First-principles data

Sn3SiO8 in R-3, +0.8% biaxial strain parallel to (0001) by PBEsol (remark: without LO-TO splitting) -> highest-frequency Γ mode without LO–TO splitting 700 cm-1
SbAsSe2Te, sheet by PET-OMat-S+D3(BJ) (machine-learned potential) (remark: without LO-TO splitting) -> highest-frequency Γ mode without LO–TO splitting 234 cm-1
In2GaAsSb2 in Imm2, +3.6% biaxial strain in the (010) plane by PET-OMat-S (machine-learned potential) (remark: without LO-TO splitting) -> highest-frequency Γ mode without LO–TO splitting 190 cm-1
InScN2 in P-4m2, -1% biaxial strain parallel to (001) by PBEsol (remark: without LO-TO splitting) -> highest-frequency Γ mode without LO–TO splitting 599 cm-1
NbCoTe2, two-dimensional structure, strained -2% along both in-plane axes by PBEsol (remark: without LO-TO splitting) -> highest-frequency Γ mode without LO–TO splitting 309 cm-1
Ge3SnTi2O9 in P4/mmm by MACE-MPA-0 (machine-learned potential) (remark: without LO-TO splitting) -> highest-frequency Γ mode without LO–TO splitting 840 cm-1
cubic strontium titanium trioxide in Pm-3m, uniaxial [111] strain of +1.6%, laterally clamped by PBE+U (remark: without LO-TO splitting) -> highest-frequency Γ mode without LO–TO splitting 521 cm-1 [experimental value: unstrained SrTiO3 (cubic perovskite, Pm-3m): highest zone-centre phonon 546 cm⁻¹ (earlier experimental reports)]
Zn2STe in R3m, +1.5% uniaxial deformation along [0001] by r2SCAN (remark: without LO-TO splitting) -> highest-frequency Γ mode without LO–TO splitting 290 cm-1